Computed values

Within LDA, hexagonal niobium diboride is found to have an electronic density of states near the Fermi level (within about 0.2 eV) of 0.340 states/eV per atom and an average electron speed at the Fermi level of 8.241 10⁵ m/s.
Within r2SCAN+D3(BJ), rock salt silver monobromide is found to have a theoretical band gap of 1.3 eV. When it is measured, the band gap is 2.5 eV (powder, UV-vis diffuse reflectance).
Within HSE06, CaGaSiH [P3m1] (+3% biaxial strain in the (0001) plane, other dimensions held) is found to have a theoretical minimum direct energy gap of 1.556 eV.
Within LDA, rhombohedral ScCuO₂ is found to have an E_form of -2.7 eV atom⁻¹.